Ca2WSe5 (C2)
functional: DFT-PBEsol
heat of formation: -0.9 eV/atom

Ni2In3 (P-3m1, trigonal)
functional: BEEF-vdW
heat of formation: -0.1 eV/atom
experimental value: formation enthalpy -104 kJ/mol, or -0.215 eV per atom (at 298 K)

Cu2GaAlO4 (Pnnm, orthorhombic)
functional: optB88-vdW
remark: doubtful: it includes the strain energy of another functional's geometry
heat of formation: -1.9 eV/atom

Ag2SnSb (R3m, rhombohedral)
functional: DFT-PBEsol
heat of formation: 0.1 eV/atom

ZnIn2Te4 (I-4, tetragonal)
functional: rev-vdW-DF2
heat of formation: -0.5 eV/atom

VSn (I4/mmm, tetragonal)
functional: DFT (r2SCAN)
heat of formation: 0.0 eV/atom

Ba2IrCu (R3m, rhombohedral)
functional: DFT (r2SCAN)
heat of formation: -0.2 eV/atom

Fe2Al (I4/mcm)
functional: SevenNet-l3i5 (machine-learned potential)
heat of formation: 0.1 eV/atom

TiSn3S6Te2 (P3m1)
functional: optPBE-vdW
heat of formation: -0.6 eV/atom

Ti2NSb (P63/mmc, hexagonal)
functional: hybrid DFT (HSE06)
heat of formation: -1.1 eV/atom

InB3N4 (P-43m, cubic)
functional: PET-OMat-S (machine-learned potential)
heat of formation: -0.2 eV/atom

Co2NiAl3 (C2/m)
functional: PET-OMat-S (machine-learned potential)
heat of formation: -0.4 eV/atom

SbAlSe3 (R3m, rhombohedral)
functional: DFT (LDA)
heat of formation: -0.5 eV/atom

Ga2Al2NP3 (C2)
functional: vdW-DF3-opt2
heat of formation: -0.6 eV/atom

CaGeAs2O8 (C2/m, monoclinic)
functional: DFT-PBEsol
heat of formation: -1.7 eV/atom

Fe5NiGa2 (I4/mmm, tetragonal)
functional: DFT-PBEsol
heat of formation: -0.2 eV/atom

W3NbC2N2 (Pmm2)
functional: hybrid DFT (HSE06)
remark: doubtful: it includes the strain energy of another functional's geometry
heat of formation: -0.4 eV/atom

InAl3N3As (R3m, rhombohedral)
functional: DFT (r2SCAN)
heat of formation: -0.7 eV/atom

CsRbCaCl2Br2 (I4mm)
functional: PET-MAD-S 1.6 (machine-learned potential)
heat of formation: -2.4 eV/atom

NaRhS2 (P-3m1, trigonal)
functional: PET-OMat-S (machine-learned potential)
heat of formation: -0.8 eV/atom

Nb6C2N (P312, trigonal)
functional: MACE-MPA-0 (machine-learned potential)
heat of formation: -0.6 eV/atom

TaOs2In (Fm-3m, cubic)
functional: OFR2
heat of formation: -0.1 eV/atom

Mg2HgSeTe2 (Cm, monoclinic)
functional: DFT (r2SCAN)
heat of formation: -0.9 eV/atom

Ti6PdIn (Pm-3)
functional: DFT (LDA)
heat of formation: -0.3 eV/atom